trigonal Re7Ta3 in P3m1, No. 156 by DFT (PBEsol) -> E_f 0.14 eV per atom
CaCdBr4 in C2/m by PET-OMat-S+D3(BJ) (machine-learned potential) -> Hill-averaged shear modulus GH 8.23 GPa, Hill Young's modulus EH 21.27 GPa
tetragonal Si3Ge in P-4m2, No. 115 by GFN1-xTB (tight binding) (remark: without LO-TO splitting) -> maximum zone-center phonon frequency (no LO-TO splitting) 436 cm⁻¹; vs measured: Si0.75Ge0.25 (diamond-type random alloy, Fd-3m): highest zone-centre phonon = 502 cm⁻¹ (film, 300 K, Raman scattering)
monoclinic SbBN2 in Cm, No. 8, using the AlBN2 cell parameters by rVV10 (remark: doubtful) -> DOS near EF (about ±0.4 eV) 0.111 states/eV per atom
rhombohedral GaS (gallium(II) sulfide) in R3m, No. 160 by r²SCAN+D4 -> E_f -0.82 eV per atom; vs measured: GaS (P63/mmc): formation enthalpy = -50 kcal/mol (298 K)
trigonal GaIn3Se4 in P3m1, No. 156, +1.2% strain applied along the [1-100] axis by HSE06@PBE -> calculated direct band gap 0.856 eV
rhombohedral MgSiN2 (magnesium silicon nitride) in R3m, No. 160, using the MgGeN2 cell parameters by DFT (PBEsol) (remark: without LO-TO splitting) -> maximum zone-center phonon frequency (no LO-TO splitting) 983 cm⁻¹; vs measured: unstrained MgSiN2 (wurtzite-derived orthorhombic, Pna21): highest zone-centre phonon = 1026 cm⁻¹ (powder, Raman)
tetragonal Li6O2ClBr in P4/mmm, No. 123, -1% biaxial strain parallel to (001) by MACE-MPA-0 (machine-learned potential) -> volume 12.3 Å^3/atom
trigonal Ga2AsSb in P3m1, No. 156 by PET-OMAD-S (machine-learned potential) -> volume 25.6 Å^3/atom
tetragonal CuAl in P4/mmm, No. 123 by DFT-LDA -> E_f -0.17 eV per atom; vs measured: CuAl (C2/m): formation enthalpy = -9.5 kcal/mol (298 K)
trigonal Al2PAs in P3m1, No. 156 by r²SCAN+D3(BJ) -> hole conductivity effective mass (directional harmonic mean) 0.393 m_0
orthorhombic AgGaS2 (silver gallium sulfide) in Pmn21, No. 31 by r²SCAN+rVV10 -> calculated band gap 0.00 eV; vs measured: AgGaS2 (I-42d): band gap = 2.7 eV (77 K, photoluminescence excitation)
trigonal Zr2GeO6 in P-3m1, No. 164 by SevenNet-0 (machine-learned potential) (remark: without LO-TO splitting) -> maximum zone-center phonon frequency (no LO-TO splitting) 586 cm⁻¹
trigonal Zn4S3Se in P3m1, No. 156 by PET-OMat-S+D3(BJ) (machine-learned potential) -> volume 20.3 Å^3/atom
orthorhombic In5P3As2 in Imm2, No. 44 by GFN1-xTB (tight binding) -> ΘD (elastic) 225.8 K
rhombohedral Zn5MgO6 in R3, No. 146 by SevenNet-0 (machine-learned potential) -> elastic stiffness constant C44 37.83 GPa
monoclinic FeAs4 in C2/c, No. 15, +3% biaxial strain parallel to (100) by DFT (PBEsol) -> longest As–X distance (X = first-shell neighbor) 2.608 Å, lattice strain perpendicular to the (100) planes -1.594 %
Mg2HgSe2S in Cmc21 by r2SCAN meta-GGA -> average electron effective mass 0.22 m_0
tetragonal InAl3N4 in I4/mmm, No. 139, +1.2% strain applied along the [001] axis by r2SCAN meta-GGA -> volume 9.6 Å^3/atom
hexagonal GaV2N in P63/mmc, No. 194 by DFT (PBE) -> length of lattice vector a 2.924 Å, c 12.77 Å, density 6.522 g/cm3, mean nearest-neighbour distance 2.178 Å, distance from nitrogen to the closest atom in its first coordination shell 2.001 Å, longest N–X distance (X = first-shell neighbor) 2.001 Å; vs measured: c = 12.93 Å (Cr2AlC type)
cubic AlSb (aluminum antimonide) in F-43m, No. 216 by DFT (PBE) -> calculated direct band gap 1.256 eV; vs measured: smallest direct gap = 2.15 eV
CdPbSe2 in P4mm by rVV10 -> calculated band gap 0.00 eV
alpha-NaAlO2 in R-3m, +1.2% biaxial strain in the (0001) plane by DFT (PBE) -> hole conductivity effective mass (directional harmonic mean) 2.165 m_0, strain energy 3.092 meV/atom, direction-averaged in-plane stress σip (positive for tension) 4.447 GPa
trigonal Ge5Si2C in P3m1, No. 156 by DFT (PBEsol) -> length of lattice vector a 3.782 Å, c 12.54 Å, density 4.613 g/cm3, mean nearest-neighbour distance 2.260 Å, distance from carbon to the closest atom in its first coordination shell 2.013 Å, longest C–X distance (X = first-shell neighbor) 2.253 Å
tetragonal Ta2LaCeS2 in P4mm, No. 99 by DFT (PBE) -> density 8.092 g/cm3, mean nearest-neighbour distance 2.763 Å, length of lattice vector a 3.900 Å, c 9.514 Å, first-shell ⟨d⟩ at the S site 2.821 Å
hexagonal ZrTiN2 in P-6m2, No. 187, using the HfZrN2 cell parameters by DFT (PBEsol) -> DOS near EF (about ±0.2 eV) 0.316 states/eV per atom, mean magnitude of the group velocity on the Fermi surface 3.837 10⁵ m/s
tetragonal AlGaIn2P4 in P-4m2, No. 115, +0.5% biaxial strain parallel to (001) by r2SCAN meta-GGA -> volume 23.0 Å^3/atom
tetragonal SnGe2Te3 in I4/mmm, No. 139 by DFT-LDA -> E_f -0.10 eV per atom
hexagonal NbWS4 in P-6m2, No. 187 by rev-vdW-DF2 -> E_f -1.08 eV per atom
rock-salt scandium nitride in Fm-3m, No. 225 by DFT (PBEsol) -> volume 11.1 Å^3/atom; vs measured: volume = 10.94 Å³/atom (diffraction)
GeCuPF in P4/mmm by DFT (PBEsol) -> E_f -0.54 eV per atom
tetragonal Sr5Cl2Br8 in P4/n, No. 85 by DFT (PBE) -> calculated direct band gap 4.701 eV